First-principles data

GaAlZn₃CdAg₂S₈ (space group No. 1) | SevenNet-l3i5 (machine-learned potential) | formation energy from the elements -0.7 eV/atom
AuCsF₆ (space group No. 148), -3% biaxial strain in (10-10), no Poisson relaxation | r2SCAN (remark: without LO-TO splitting) | highest Γ-point phonon frequency 628 cm^-1 [experiment: unstrained AuCsF6 (R-3): highest zone-centre phonon = 640 cm⁻¹ (powder, infrared absorption)]
Al₂GaInO₆ (space group No. 148) | PBEsol (remark: doubtful) | harmonic mean of the directional hole effective masses 1.927 m0
Cu₆NbTi (space group No. 123) | r2SCAN | formation energy from the elements 0.0 eV/atom
L21 Co₂FeGe, under uniaxial strain of +2.4% in the [110] direction, other dimensions fixed | SevenNet-0 (machine-learned potential) (remark: without LO-TO splitting) | highest Γ-point phonon frequency 223 cm^-1
HgCd₄O₅ (space group No. 87) | HSE06 | formation energy from the elements -0.8 eV/atom
Al₂GaPAs₂ (space group No. 71) | AM05 | average DOS within approximately ±0.2 eV of the Fermi level 0.400 states/eV per atom
HgSrSi (space group No. 194), +2.4% uniaxial deformation along [0001] | PBEsol | average volume per atom 26 A^3/atom
Zn₂Hg₂SeTe₃ (space group No. 115) | HSE06 | average volume per atom 30 A^3/atom
CdGeP₂ chalcopyrite, (110)-plane biaxial strain: -1% | PBEsol | strain energy 1.964 meV/atom | average in-plane stress (tensile positive) -1.431 GPa
Y₄AsP₂Te (space group No. 65) | r2SCAN+SOC | formation energy from the elements -1.8 eV/atom
Ga₂Pt₄YCa (space group No. 187) | N12 | average volume per atom 19 A^3/atom
PbCu2O3 (space group P2/m) | HSE06 | calculated band-gap energy 0.0 eV
Pd₂YZn (space group No. 123) | HSE06 | second-order elastic constant C13 81.74 GPa | second-order elastic constant C33 181.6 GPa | second-order elastic constant C44 32.13 GPa | νH 0.346 | longitudinal sound velocity vl (polycrystalline) 4.279 km/s | vt (polycrystal) 2.076 km/s
SnSi₅ (space group No. 36) | r2SCAN | harmonic mean of the directional hole effective masses 0.290 m0 | G_VRH 44.48 GPa | modulus of elasticity (Hill average) 110.9 GPa | νH 0.246 | hardness (Vickers, empirical estimate) 6.717 GPa
Sn₄GeSi₃ (space group No. 8) | GFN1-xTB (tight binding) | longitudinal sound velocity vl (polycrystalline) 4.438 km/s | vt (polycrystal) 2.118 km/s | θD from elastic constants 234.4 K
Ti3Zn2In (space group P4/mmm) | HSEsol | average volume per atom 16 A^3/atom
TaYO₄ (space group No. 12) | HSE06 | calculated minimum vertical band gap 6.008 eV [experiment: TaYO4 (C2/c): optical gap = 5.0 eV (single crystal, absorption edge from Tauc plots of polarized transmittance)]
ZnPdCa₄ (space group No. 123) | PET-OMat-S (machine-learned potential) (remark: without LO-TO splitting) | highest Γ-point phonon frequency 190 cm^-1
MnLiCsTe₂ (space group No. 119), +1.6% biaxial strain in (001), no Poisson relaxation | SevenNet-0 (machine-learned potential) (remark: not the ground state) | strain energy 2.652 meV/atom | average in-plane stress (tensile positive) 0.770 GPa
La₂Sr₂O₂Te₃ (space group No. 12) | r2SCAN | density ρ 5.362 g cm⁻³ | mean NN distance 2.569 Å | lattice parameter a 14.46 Å | lattice constant b 4.448 Å | unit cell dimension c 9.805 Å | lattice parameter β (conventional cell) 121.5 degrees
Rh2CdHg3 (space group Cmmm), +1.5% uniaxial strain along [010] | PBEsol | average volume per atom 18 A^3/atom
W7Ru (space group C2/m) | SevenNet-0 (machine-learned potential) | softest optical mode frequency at q = 0 (negative if unstable) 47.32 cm^-1
ScGaIn2S6 (space group Pm) | LDA | calculated minimum vertical band gap 1.381 eV